Computed values

* MgAg2GeSe4 in I-42m, using the MgAg2SnSe4 cell parameters: PBEsol (remark: without LO-TO splitting) highest-frequency Γ mode without LO–TO splitting 263 cm-1
* In4GaP5 in I-4: r2SCAN (remark: without LO-TO splitting) highest-frequency Γ mode without LO–TO splitting 354 cm-1
* MgCd5S2Te4 in P3m1: PET-OMAD-S (machine-learned potential) (remark: without LO-TO splitting) highest-frequency Γ mode without LO–TO splitting 348 cm-1
* CuHg2GaTe3S in Cm, under biaxial strain of +3.6% in the (001) plane: PET-OMAD-S+D3(BJ) (machine-learned potential) (remark: without LO-TO splitting) highest-frequency Γ mode without LO–TO splitting 295 cm-1
* B2 FeSi: PBEsol (remark: without LO-TO splitting) highest-frequency Γ mode without LO–TO splitting 330 cm-1; vs measured: FeSi (cubic, P213): highest zone-centre phonon 466 cm⁻¹ (single crystal, 20 K, infrared reflectivity with Kramers-Kronig analysis)
* SnPbGe4 in Imm2, applied [010]–[100] shear of +4.5%: r2SCAN (remark: without LO-TO splitting) highest-frequency Γ mode without LO–TO splitting 271 cm-1
* RbKAuAs in Ama2, at 6 gigapascals: PBEsol (remark: without LO-TO splitting) highest-frequency Γ mode without LO–TO splitting 244 cm-1
* 3R-MoSe2, +1.5% strain applied along the [1-100] axis: GFN1-xTB (tight binding) (remark: without LO-TO splitting) highest-frequency Γ mode without LO–TO splitting 288 cm-1; vs measured: MoSe2 (bilayer, P63/mmc): highest zone-centre phonon 354 cm⁻¹ (few layers, 2 layers, 4 K, near-resonant Raman)
* Ga3Al2N4P in R3m, under biaxial strain of -0.5% in the (10-10) plane: r2SCAN (remark: without LO-TO splitting) highest-frequency Γ mode without LO–TO splitting 762 cm-1
* InScMo2O8 in P-3m1: BLYP (remark: without LO-TO splitting) highest-frequency Γ mode without LO–TO splitting 929 cm-1
* NiGeO3 in R-3: rigid-ion Morse (force field) (remark: without LO-TO splitting) highest-frequency Γ mode without LO–TO splitting 869 cm-1
* NiTe2 in Pnnm: optB88-vdW (remark: without LO-TO splitting) highest-frequency Γ mode without LO–TO splitting 187 cm-1
* HfThF8 in I-4m2: CAM-B3LYP+SOC (remark: without LO-TO splitting) highest-frequency Γ mode without LO–TO splitting 567 cm-1
* Hf2V3Cu in R-3m: PBEsol (remark: without LO-TO splitting) highest-frequency Γ mode without LO–TO splitting 301 cm-1
* YAgTe2 in P-3m1: PBEsol (remark: without LO-TO splitting) highest-frequency Γ mode without LO–TO splitting 179 cm-1
* In4GaAsSb4 in Imm2, at 1.5 gigapascals: PBEsol (remark: without LO-TO splitting) highest-frequency Γ mode without LO–TO splitting 212 cm-1
* Co4Ni5 in I4/mmm: PBEsol (remark: without LO-TO splitting) highest-frequency Γ mode without LO–TO splitting 289 cm-1
* ZrHf2SSe5 in P3m1: rVV10 (remark: without LO-TO splitting) highest-frequency Γ mode without LO–TO splitting 300 cm-1
* SiH3Br in Cmc21, at 4 GPa: LDA (remark: doubtful: it relaxed to a cell whose proportions differ from the given one's by over 8%; without LO-TO splitting) highest-frequency Γ mode without LO–TO splitting 2261 cm-1
* AlGeTe in R-3m: PET-OMat-S+D3(BJ) (machine-learned potential) (remark: without LO-TO splitting) highest-frequency Γ mode without LO–TO splitting 396 cm-1
* K2TlCl3 in Immm, under biaxial strain of +0.5% in the (100) plane: PBEsol (remark: without LO-TO splitting) highest-frequency Γ mode without LO–TO splitting 142 cm-1
* Hf2WAl3 in R-3m: SG4 (remark: without LO-TO splitting) highest-frequency Γ mode without LO–TO splitting 494 cm-1
* zinc-blende BeSe, under biaxial strain of +1.2% in the (111) plane: r2SCAN (remark: without LO-TO splitting) highest-frequency Γ mode without LO–TO splitting 490 cm-1; vs measured: BeSe (F-43m): highest zone-centre phonon 501 cm⁻¹ (film, Raman scattering)
* ScLi2Sb in P4/mmm: PBEsol (remark: without LO-TO splitting) highest-frequency Γ mode without LO–TO splitting 358 cm-1
* GePTe3 in R-3, under biaxial strain of +3% in the (0001) plane: LDA (remark: without LO-TO splitting) highest-frequency Γ mode without LO–TO splitting 293 cm-1
* MnFe2Co3 in P4/mmm, under biaxial strain of -1.2% in the (110) plane: PBEsol (remark: without LO-TO splitting) highest-frequency Γ mode without LO–TO splitting 313 cm-1
* Fe3Ge in Pm-3m, -1% strain applied along the [111] axis: SevenNet-0 (machine-learned potential) (remark: without LO-TO splitting) highest-frequency Γ mode without LO–TO splitting 216 cm-1
* TiPtAuZn in I-4m2: MACE-MPA-0 (machine-learned potential) (remark: doubtful: it relaxed to a cell whose proportions differ from the given one's by over 8%; without LO-TO splitting) highest-frequency Γ mode without LO–TO splitting 196 cm-1
* Ru2Ga3 in I4/mmm: r2SCAN (remark: without LO-TO splitting) highest-frequency Γ mode without LO–TO splitting 241 cm-1
* BiGaF6 in R-3, using the BiInF6 cell parameters: PBEsol (remark: without LO-TO splitting) highest-frequency Γ mode without LO–TO splitting 571 cm-1
* TiNbO4 in I-4m2, +2% axial strain along [001] at fixed cross-section: SevenNet-0 (machine-learned potential) (remark: without LO-TO splitting) highest-frequency Γ mode without LO–TO splitting 452 cm-1
* ZrGeSb in P4/nmm, +2% strain applied along the [001] axis: PBEsol (remark: without LO-TO splitting) highest-frequency Γ mode without LO–TO splitting 212 cm-1